Calculated properties

rMS-RPBEl gives the point defect Te_I^0 in BiIO3Te [P2_1/c] (24-atom cell) a net spin magnetization integrated over the cell of 0.999 μB and a largest single-site spin moment (m_max) of 0.446 μB.

r2SCAN meta-GGA gives the point defect Al_As^0 in AlAsGaSb [P3m1] (36-atom cell) (remark: doubtful: the moment doesn't fit the electron count, so bands are partly filled on this k-mesh) a net spin magnetization integrated over the cell of 1.249 μB and a largest single-site spin moment (m_max) of 0.080 μB.

r2SCAN meta-GGA predicts that Sn substituting for Nb in Cs2AgNbSe4 [Fddd] (1 in 4) has a net spin magnetization integrated over the cell of 1 μB and a largest single-site spin moment (m_max) of 0.099 μB.

DFT (PBEsol) gives the point defect Ge_Bi in orthorhombic bismuth metasilicate [Cmc2_1] (1 in 8) a net spin magnetization integrated over the cell of 1 μB and a largest single-site spin moment (m_max) of 0.179 μB.

DFT (PBEsol) predicts that the point defect Hf_Ni in wolframite-type nickel molybdate (1 in 4) (remark: not the ground state) has a net spin magnetization integrated over the cell of 4 μB and a largest single-site spin moment (m_max) of 1.261 μB.

DFT (PBEsol) gives the point defect Vac_V^0 in BaK2MnO8V2 [P-3m1] (28-atom cell) a net spin magnetization integrated over the cell of 5 μB.

r2SCAN meta-GGA predicts that the point defect Sn_Nb in Ba2FeNbO6 (barium iron niobate) [Fm-3m] (1 in 4) (remark: not the ground state) has a net spin magnetization integrated over the cell of 19 μB and a largest single-site spin moment (m_max) of 4.118 μB.

r2SCAN meta-GGA gives the point defect F_O (site 2 of 3) in ordered Hf0.25Ti0.75O2 [Immm] (1 in 32) a net spin magnetization integrated over the cell of 1 μB and a largest single-site spin moment (m_max) of 0.120 μB.

BEEF-vdW predicts that CoGeMn [P6_3/mmc] has a net spin magnetization integrated over the cell of 37.14 μB and a largest single-site spin moment (m_max) of 2.641 μB. Experiment gives it an ordered moment of 2.4 μB (hexagonal Ni2In-type, for Mn, NMR).

r2SCAN meta-GGA gives the point defect Ru_Fe in CuFeI4 [C2] (1 in 6) (remark: doubtful: a missing or small moment may come from starting with too little spin, or none) a net spin magnetization integrated over the cell of 4 μB.

DFT-LDA gives the point defect Cd_Ti in ilmenite magnesium titanate (12.5% Cd) a net spin magnetization integrated over the cell of 2 μB and a largest single-site spin moment (m_max) of 0.391 μB.

rVV10 predicts that the point defect Pt_Ag in AgCN4H4 [P-1] (1 in 4) (remark: doubtful: the cell isn't fully relaxed) has a net spin magnetization integrated over the cell of 1 μB and a largest single-site spin moment (m_max) of 0.386 μB.

r2SCAN+D4 predicts that Cu substituting for Zn in Mg2ZnS2Se [Cmc21] (1 in 8) has a net spin magnetization integrated over the cell of 1 μB and a largest single-site spin moment (m_max) of 0.437 μB.

r2SCAN meta-GGA gives the point defect Ti_Ca^0 in Ca2O4Ti [Fddd] (28-atom cell) a net spin magnetization integrated over the cell of 2 μB and a largest single-site spin moment (m_max) of 1.311 μB.

r2SCAN meta-GGA gives the point defect Mn_Cu in wurtz-stannite Cu2MgSe4Si (1 in 8) a net spin magnetization integrated over the cell of 4.074 μB and a largest single-site spin moment (m_max) of 4.056 μB.

AM05 gives the point defect Ir_Sn in rock-salt tin telluride (1 in 16) (remark: doubtful) a net spin magnetization integrated over the cell of 1.002 μB and a largest single-site spin moment (m_max) of 0.274 μB.